Simulation summary

- CS₃₆Ti₃₆ [P6̄m2], treated as non-magnetic: DFT (r2SCAN) volume 14.8 Å³ per atom
- GaSe₂Tl [I4/mcm]: DFT (r2SCAN) volume 26.7 Å³ per atom; vs experiment: volume 26.01 Å³/atom (diffraction)
- NaTaSb2 [R-3m]: r2SCAN+rVV10 volume 24.3 Å³ per atom
- Ba₁₅Hf₄O₄₈SrTi₁₂ [R3m]: hybrid DFT (HSE06) volume 13.3 Å³ per atom
- Al₉Tb₂Zr [P4/mmm]: DFT (r2SCAN) volume 18.4 Å³ per atom
- LiNbO3-type MgO₃Sn: DFT (r2SCAN) volume 11.1 Å³ per atom
- Fe₃Ge₂ [R3̄m]: DFT (r2SCAN) volume 13.8 Å³ per atom
- PbY2O2 [I4/mmm]: DFT (PBEsol) volume 20.1 Å³ per atom
- Tm2RuCd2 [I4/mmm]: DFT (r2SCAN) volume 21.6 Å³ per atom
- IrO₄Sn [P2₁/c]: DFT (r2SCAN) volume 11.4 Å³ per atom
- Al₇Ga₂₄N₃₂Sc [P1]: r2SCANh volume 11.2 Å³ per atom
- CrMg₈Pd₄₀Sb₇ [I4/mmm]: DFT (r2SCAN) volume 16.8 Å³ per atom